Formula; Space group; Theory; Bulk modulus [GPa]; experiment
CaAuMgZnGa; C2; PET-MAD-S 1.6 (machine-learned potential); 63; -
cubic Mg2Ge; -; PET-OMat-S (machine-learned potential); 51; bulk modulus 54.6 GPa (single crystal, from measured single-crystal elastic constants)
Al3GaGe2O10; Cm; MACE-MPA-0+D3(BJ) (machine-learned potential); 191; -
FePdNi; I4mm; EAM (force field); 149; -